HSE06 gives monoclinic NaGeTaO₅ [C2/c, monoclinic] a calculated E_gap of 5.13 eV.
In experiments on AlAgO2 (Pna21), the band gap is 2.95 eV (powder). TASK gives beta-AlAgO₂ a calculated E_gap of 2.12 eV.
HSE06 predicts that TlCu2Se3 [C2/m] has a calculated E_gap of 1.12 eV.
r2SCAN0 gives orthorhombic Lu₂BaO₄ [Pnma, orthorhombic] a calculated E_gap of 5.78 eV.
HSE06 predicts that Ruddlesden–Popper Ti₂Dy₂O₅S₂ (remark: 4f levels left out) has a calculated E_gap of 1.88 eV.
HSE06 predicts that monoclinic LuOF [P2₁/c, monoclinic] has a calculated E_gap of 6.48 eV.
HSE06+D3 gives tetragonal Ga₄GeAs₂Te [I4̄2m, tetragonal] a calculated E_gap of 1.11 eV.
G0W0 with spin-orbit coupling predicts that tetragonal AlAuTe₂ [I4̄2d, tetragonal] has a calculated E_gap of 1.20 eV.